First-principles data

infinite-layer NdNiO2 by r²SCAN → average volume per atom 12.6 Å³/atom [measured: volume 12.61 Å³/atom (diffraction)]
ZrSn(BO3)2 (R-3) by r²SCAN → high-frequency dielectric constant ε∞ (r2SCAN) 4.25
TaCoB2 (Pnma), (410) surface, no spin by r²SCAN → surface formation energy 3.27 J/m^2
MgMnTe2 (I-42d, no. 122), temperature: 300 by HSE06 (remark: without scattering by spins) → HSE06 BTE lattice thermal conductivity κL in the best-conducting direction at 300 K 12.18 W/(m K), κL,avg (300 K, isotopically pure, BTE, HSE06) 12.41 W/(m K), lattice contribution to the a-axis thermal conductivity at 300 K (HSE06 + BTE) 12.18 W/(m K), lattice thermal conductivity κb at 300 K from HSE06 BTE calculations 12.18 W/(m K), phonon thermal conductivity along c at 300 K from Boltzmann transport calculations with the HSE06 hybrid functional 11.81 W/(m K)